First-principles data

| Crystal | Space group | Case | Functional | Remark | Result | measured |
|---|---|---|---|---|---|---|
| antimony (Sb) | I4/mmm | - | SCAN | - | density of states within about 0.2 eV of the Fermi energy 0.643 states/eV per atom; Fermi velocity averaged over the Fermi surface 14.52 10⁵ m/s | - |
| CdTi3 | P63/mmc | - | vdW-DF2 | - | density of states within about 0.2 eV of the Fermi energy 1.740 states/eV per atom | - |
| HfZnIn2 | P4/mmm | - | r2SCAN | - | density of states within about 0.2 eV of the Fermi energy 0.283 states/eV per atom | - |
| AuPt5 | P4/mmm | - | TPSS | - | density of states within about 0.2 eV of the Fermi energy 1.437 states/eV per atom | - |
| SnNi2Hf2 | Cmmm | - | HSE06 | - | density of states within about 0.2 eV of the Fermi energy 0.430 states/eV per atom | - |
| In4BSb5 | R3m | - | LDA | - | density of states within about 0.2 eV of the Fermi energy 0.088 states/eV per atom | - |
| Heusler SnCo2Sc | - | under biaxial strain of +3% in the (001) plane | HSE06 | - | density of states within about 0.2 eV of the Fermi energy 0.445 states/eV per atom; spin polarisation of the electronic states near the Fermi level -55.64 %; maximum site-projected spin moment 1.852 μ_B | unstrained SnCo2Sc (Fm-3m): ordered moment = 0.55 μB (for Co, magnetization at 5 K) |
| W4Ta5 | P-3m1 | - | HSE06 | - | density of states within about 0.2 eV of the Fermi energy 0.649 states/eV per atom | - |
| IrTaNb2 | P42/mmc | - | LDA | - | density of states within about 0.2 eV of the Fermi energy 0.617 states/eV per atom | - |
| Ru2Si | Fm-3m | - | PBEsol | - | density of states within about 0.2 eV of the Fermi energy 1.104 states/eV per atom; Fermi velocity averaged over the Fermi surface 4.988 10⁵ m/s | - |
| Al4BAs3Bi2 | R3m | at the lattice parameters of Al4BAs3Sb2 | LDA | - | density of states within about 0.2 eV of the Fermi energy 0.075 states/eV per atom | - |
| NbHf3N4 | P-6m2 | - | r2SCAN | - | density of states within about 0.2 eV of the Fermi energy 0.345 states/eV per atom | - |
| WHfGeSi3 | P4mm | - | WC | - | density of states within about 0.2 eV of the Fermi energy 0.274 states/eV per atom | - |
| Sn5Si2C | P3m1 | pressurized to 2 GPa | r²SCAN+SOC | - | density of states within about 0.2 eV of the Fermi energy 0.179 states/eV per atom | - |
| Pd2NbHf3 | P4mm | - | LDA | doubtful: the result may owe much to the strain of another method's geometry | density of states within about 0.2 eV of the Fermi energy 0.646 states/eV per atom | - |
| Zr4CN2 | I-4m2 | - | SOGGA | - | density of states within about 0.2 eV of the Fermi energy 0.601 states/eV per atom | - |
| AlZnRhIr | F-43m | under biaxial strain of -0.8% in the (110) plane | LAK | - | density of states within about 0.2 eV of the Fermi energy 0.229 states/eV per atom; Fermi velocity averaged over the Fermi surface 9.956 10⁵ m/s | - |
| Ir3CoW2 | R-3m | - | LDA | not the ground state | density of states within about 0.2 eV of the Fermi energy 1.338 states/eV per atom; spin polarisation of the electronic states near the Fermi level -10.05 %; maximum site-projected spin moment 0.708 μ_B | - |
| TiB3 | C2/m | - | HSE03+SOC | - | density of states within about 0.2 eV of the Fermi energy 0.164 states/eV per atom | - |
| NbIr3 | P63/mmc | - | SCAN | - | density of states within about 0.2 eV of the Fermi energy 0.293 states/eV per atom | - |
| Rh3RuMo2Si2 | I4mm | uniaxially strained by -1.6% along [110] | r2SCAN | - | density of states within about 0.2 eV of the Fermi energy 0.432 states/eV per atom; energy relative to the unstrained structure 5.076 meV/atom; axial stress under uniaxial loading (tensile positive) -7.848 GPa | - |
| AlY2Mg | Fm-3m | - | SG4 | - | density of states within about 0.2 eV of the Fermi energy 0.591 states/eV per atom; Fermi velocity averaged over the Fermi surface 3.429 10⁵ m/s | - |
| TiVCN | R3m | - | PBEsol | - | density of states within about 0.2 eV of the Fermi energy 0.409 states/eV per atom; Fermi velocity averaged over the Fermi surface 4.414 10⁵ m/s | - |
| W2Ti2N3 | I4/mmm | - | LDA | - | density of states within about 0.2 eV of the Fermi energy 0.345 states/eV per atom | - |
| ordered Cs0.5K0.5AlPb | P4mm | - | HSE06 | doubtful | density of states within about 0.2 eV of the Fermi energy 0.110 states/eV per atom | - |
| Al2AuNb | P4/mmm | under biaxial strain of +2% in the (100) plane | HSE06 | - | density of states within about 0.2 eV of the Fermi energy 0.233 states/eV per atom; Fermi velocity averaged over the Fermi surface 6.315 10⁵ m/s; energy relative to the unstrained structure 9.318 meV/atom; half-trace of the in-plane stress tensor (compression negative) 4.599 GPa | - |
| Zn2BaGeAs | I4mm | - | LDA | - | density of states within about 0.2 eV of the Fermi energy 0.351 states/eV per atom | - |
| 4H-elemental silver | - | under biaxial strain of -1% in the (0001) plane | PBEsol | - | density of states within about 0.2 eV of the Fermi energy 0.271 states/eV per atom; Fermi velocity averaged over the Fermi surface 13.63 10⁵ m/s; half-trace of the in-plane stress tensor (compression negative) -2.109 GPa | - |
| NiZn | R-3m | - | PBEsol | - | density of states within about 0.2 eV of the Fermi energy 0.711 states/eV per atom; Drude plasma energy ħω_p averaged over directions 4.680 eV; basal-plane Drude plasma energy ħω_p 3.921 eV; ħω_p,c 5.912 eV; orientation-averaged ρλ product 9.076 10⁻¹⁶ Ω m²; basal-plane resistivity scaling figure of merit (ρ_0λ) 12.31 10⁻¹⁶ Ω m² | - |
| AlZr2Ti | P4/mmm | on the lattice of MgZr2Ti | WC | - | density of states within about 0.2 eV of the Fermi energy 1.213 states/eV per atom; Fermi velocity averaged over the Fermi surface 2.606 10⁵ m/s | - |
| CaPdNiP2 | I-4m2 | - | mTASK | - | density of states within about 0.2 eV of the Fermi energy 0.391 states/eV per atom | - |
| Al2Ni | Fm-3m | - | HSE06 | - | density of states within about 0.2 eV of the Fermi energy 0.343 states/eV per atom; Fermi velocity averaged over the Fermi surface 11.35 10⁵ m/s | - |